Computed values

At the HSE06 level, ZnSiAs2 (R3m) (-2% biaxial strain in the (11-20) plane) shows a density of states within about 0.2 eV of the Fermi level of 0.051 states/eV per atom, an energy relative to the unstrained cell of 7.085 meV/atom and a mean in-plane stress, positive in tension of -2.615 GPa.
At the HSE06 level, B2 AuMg (Pm-3m) (+2.25% biaxial strain in the (001) plane) (remark: doubtful: the k-mesh, or the interpolation on it, may be too coarse) shows a lowest optical phonon at the zone centre (negative if imaginary) of 182.9 cm⁻¹.
At the r2SCAN level, intermetallic BaPtGaSn$_{2}$ (#44) (remark: without LO-TO splitting) shows a highest zone-center phonon frequency of 182 cm⁻¹.
According to HSE06, intermetallic V$_{6}$CuAu (#200) (remark: doubtful) has a net magnetic moment of 0.6 μB per atom.
At the PBEsol level, intermetallic Nb$_{2}$Co (#69) shows a volume of 15 Å³ per atom.
According to PBEsol, SrHfF6 (Fm-3m) has a volume of 21 Å³ per atom. When SrHfF6 (P21/c) is measured, the volume is 15.94 Å³/atom (293 K, diffraction).
According to AM05+U, Zn$_{2}$CaSrTe$_{2}$O$_{10}$ (#5) (remark: doubtful) has a hole mass (harmonic mean over directions) of 2.269 m_e.
At the rSCAN level, ScSbSe (#129) shows a density of states within about 0.2 eV of the Fermi level of 0.424 states/eV per atom.
At the SevenNet-l3i5 (machine-learned potential) level, intermetallic Ni$_{8}$Sn (#139) (biaxial ε$_{∥}$ = -1.5%, (001) plane) shows an energy relative to the unstrained cell of 3.390 meV/atom and a mean in-plane stress, positive in tension of -3.197 GPa.
According to PBEsol+D4+SOC, Al$_{2}$Mg$_{2}$S$_{2}$Se$_{3}$ (#164) has a lowest optical phonon at the zone centre (negative if imaginary) of 39.53 cm⁻¹.
At the PBEsol level, ZnBe$_{2}$MgSe$_{2}$S$_{2}$ (#3) shows a static dielectric constant of 8.
At the r2SCAN level, RuPt2Li (P4/mmm) (on the lattice of RuPt2Au) shows a resistivity at 300 K of 17 μΩ cm.
At the PET-OMat-S+D3(BJ) (machine-learned potential) level, rhombohedral MoS$_{2}$ shows a volume of 17 Å³ per atom. Measurements on MoS2 (R3m) find a volume of 17.61 Å³/atom (diffraction).
According to PBEsol, NbVF$_{6}$ (niobium vanadium fluoride) (#139) has a formation energy of -2.8 eV per atom.
At the LDA level, Al$_{2}$Cu$_{2}$NiRhTa$_{2}$ (#115) (cell parameters taken from Hf$_{2}$RhNiCu$_{2}$Al$_{2}$) shows a density of states within about 0.2 eV of the Fermi level of 0.350 states/eV per atom.
According to MACE-MPA-0 (machine-learned potential), intermetallic SrLa (#129) has a lowest optical phonon at the zone centre (negative if imaginary) of 47.85 cm⁻¹.